With PET-MAD-S 1.6 (machine-learned potential), we obtain for the Cu-Au compound CuAu2 in #15 a cell volume per atom of 15.9 A^3/atom.
With DFT-LDA, we obtain for Sc3AlInN5 in Imm2 a cell volume per atom of 10.7 A^3/atom.
Calculations on graphite (C) in P63/mmc with rVV10 yield a cell volume per atom of 8.9 A^3/atom. As measured, it has a volume of 8.82 Å³/atom (diffraction).
With PET-OMAD-S (machine-learned potential), we obtain for Ti4NbN5 in Immm a cell volume per atom of 9.5 A^3/atom.
With DFT (PBEsol), we obtain for gallium aluminum phosphide (Ga2Al3P5) in #8 a cell volume per atom of 20.3 A^3/atom.
With DFT (PBEsol), we obtain for CdZnSSe in R3m a cell volume per atom of 23.4 A^3/atom.
With DFT (PBEsol), we obtain for ZnCdO2 in P4/mmm a cell volume per atom of 11.5 A^3/atom.
Calculations on In6Se3Te2S in #8 with PBE+D3(BJ) yield a cell volume per atom of 30.9 A^3/atom.
With DFT (PBE), we obtain for In5NP2As2 in #160 a cell volume per atom of 25.5 A^3/atom.
Calculations on Ge2Sb4Se3Te5 in #8 with r²SCAN+rVV10 yield a cell volume per atom of 29.1 A^3/atom.
Calculations on the Ni-Fe compound NiFe in #129 with MACE-MPA-0 (machine-learned potential) yield a cell volume per atom of 11.5 A^3/atom. In experiments on NiFe (P4/mmm), the volume is 11.49 Å³/atom (diffraction).
Calculations on 2H-MoTe2 in P63/mmc with rev-vdW-DF2 yield a cell volume per atom of 25.5 A^3/atom. As measured, it has a volume of 24.96 Å³/atom (diffraction).
With PET-MAD-S 1.6+D3(BJ) (machine-learned potential), we obtain for indium aluminum gallium arsenide (InAlGa4As6) in #156 a cell volume per atom of 23.4 A^3/atom.
Calculations on rock-salt ZrN in #225 with DFT-LDA yield a cell volume per atom of 11.6 A^3/atom. In the lab, ZrN (Fm-3m) shows a volume of 11.99 Å³/atom (diffraction).
With rigid-ion Morse (force field), we obtain for cubic BaSnO3 in Pm-3m a cell volume per atom of 14.0 A^3/atom. In the lab, it shows a volume of 13.87 Å³/atom (diffraction).
With DFT-LDA, we obtain for romarchite (SnO) a cell volume per atom of 16.9 A^3/atom. In the lab, SnO (P4/nmm) shows a volume of 18.13 Å³/atom (296 K, diffraction).